Simulation summary

GaIr₄La₂Si₃ (P4̄m2)
functional: vdW-DF-C09
average DOS within approximately ±0.2 eV of the Fermi level: 0.606 states/eV per atom

Be8CoIrAl2 (P-4m2), -1% uniaxial strain along [100]
functional: hybrid DFT (HSE06)
remark: doubtful: the k-points may have missed a band edge, or a crossing of bands
computed electronic band gap: 0.7 eV

ordered Ga₀.₈Al₀.₂P (I4̄m2), under 4.5 GPa pressure
functional: DD-r²SCANH
remark: doubtful
refractive index at 193 nm: 2.155

GaAu₂RhSc₄ (R3̄m), under 1.5 GPa pressure
functional: DFT (PBEsol)
V/N: 18 Å^3/atom

CuNiIr₄ (P3m1)
functional: PET-OMat-S (machine-learned potential)
E_form: 0.1 eV/atom

ordered GaSe₀.₅S₀.₅ (R3m), (0001) biaxial strain, ε = +1%
functional: r²SCAN+D3(BJ)
lattice parameter a: 3.704 Å
unit cell dimension c: 23.50 Å
calculated density: 4.469 g cm⁻³
nearest-neighbor distance averaged over all atoms: 2.401 Å
minimum distance from S to its nearest neighbors: 2.367 Å
maximum distance from S to its first-shell neighbors: 2.367 Å

KLiMg3O4 (Cm)
functional: evGW@r²SCAN
computed electronic band gap: 6.7 eV

GaIn₂Zn₂Ge (P1), (001) biaxial strain, ε = -0.8%
functional: PET-MAD-S 1.6 (machine-learned potential)
remark: doubtful
V/N: 20 Å^3/atom

Bi₂CdS₄ (R3̄m), +1.5% axial strain in the [11̄00] direction
functional: r²SCAN+D3(BJ)
CBM effective mass: 0.24 m_e

Cu₂Fe₅V (I4/mmm)
functional: DFT (r2SCAN)
remark: doubtful
average DOS within approximately ±0.2 eV of the Fermi level: 0.552 states/eV per atom
spin polarization P close to the Fermi level: -43.84 %
max. atomic spin moment ms: 2.683 Bohr magnetons

Zr2CoAs2 (P63/mmc)
functional: hybrid DFT (HSE06)
remark: doubtful: it includes the strain energy of another functional's geometry
E_form: -1.1 eV/atom

NbSbTe (P4/nmm), cell parameters taken from PuSbTe
functional: DFT (PBEsol)
nearest-neighbor distance averaged over all atoms: 3.034 Å
average nearest-neighbor distance at the 9-coordinate Nb site: 3.141 Å

RuAg (Pm-3m)
functional: DFT (r2SCAN)
remark: doubtful: the cell is unstable against strain in DFT
elastic tensor component C11: 172.9 GPa
elastic tensor component C12: 203.1 GPa
elastic tensor component C44: 147.8 GPa

zincblende TiC
functional: WC
energy relative to the rock-salt phase: 757.6 meV per atom

HgCd₂SSe₂ (Cmc2₁)
functional: SCAN0
computed electronic band gap: 2.0 eV

In₂BaO₄ (R3̄m)
functional: r²SCAN+D4
computed direct gap Eg,dir: 1.669 eV
lab value: In2BaO4 (monoclinic, P21/c): band gap 2.8 eV (powder, diffuse reflectance)

NiPdFe (C2/m)
functional: r²SCAN+rVV10
remark: doubtful: it includes the strain energy of another functional's geometry
E_form: -0.1 eV/atom

Sn₃MoS₄Se₄ (P3m1)
functional: DFT-LDA
remark: doubtful: it includes the strain energy of another functional's geometry
E_form: -0.4 eV/atom

HfNi7 (P-6m2)
functional: DFT (PBEsol)
V/N: 11 Å^3/atom

ordered Hf₀.₇₅Zr₀.₂₅O₂ (Amm2), (001) biaxial strain, ε = +3%
functional: DFT (r2SCAN)
lattice parameter a: 3.691 Å
b: 7.380 Å
unit cell dimension c: 10.30 Å
calculated density: 8.930 g cm⁻³
nearest-neighbor distance averaged over all atoms: 2.092 Å
minimum distance from Zr to its nearest neighbors: 2.099 Å

Co₂Ag₃Ti₃ (R3̄m)
functional: DFT (PBEsol)
average DOS within approximately ±0.2 eV of the Fermi level: 1.155 states/eV per atom

C5H14ClN3 (P21/c), at 6 GPa
functional: rVV10
V/N: 7 Å^3/atom
lab value: C5H14ClN3 (P21/c) at ambient pressure: volume 8.96 Å³/atom (143 K, diffraction)

RuO₂ (C2/m), (001) biaxial strain, ε = -0.5%
functional: WC
average DOS within approximately ±0.2 eV of the Fermi level: 0.545 states/eV per atom

AlGa₄In₃As₈ (Pm), (010) biaxial strain, ε∥ = +2%, ε⊥ = 0
functional: r²SCAN+rVV10
computed electronic band gap: 0.0 eV

NbTi₅C₂As₂ (Amm2)
functional: TM
remark: doubtful: it includes the strain energy of another functional's geometry
E_form: -1.0 eV/atom

Ga₄Ti₂Hf (Immm), under 8 GPa pressure
functional: DFT (r2SCAN)
average DOS within approximately ±0.2 eV of the Fermi level: 0.406 states/eV per atom

C6H21GaN3P (Cc)
functional: DFT-LDA
remark: doubtful: it includes the strain energy of another functional's geometry
E_form: -0.2 eV/atom

Ti3Mo4 (I4/mmm), -1.6% biaxial strain in the (001) plane
functional: EAM (force field)
V/N: 16 Å^3/atom

BiIn₂Sr₂ (Cmmm)
functional: BLYP
computed electronic band gap: 0.0 eV

RhMnAsO (Pmmn), AFM ↑↑↓↓
functional: WC
magnetization M: 0.0 μB per atom

GaIr₂Mn₂Ti₂Si (C222), up-up-down spin configuration
functional: DFT (PBEsol)
spin polarization P close to the Fermi level: -36.73 %
energy relative to the ferromagnetically initialized state: 0.000 meV per Mn atom

Ir₃Ce (R3̄m)
functional: DFT (r2SCAN)
average DOS within approximately ±0.4 eV of the Fermi level: 1.387 states/eV per atom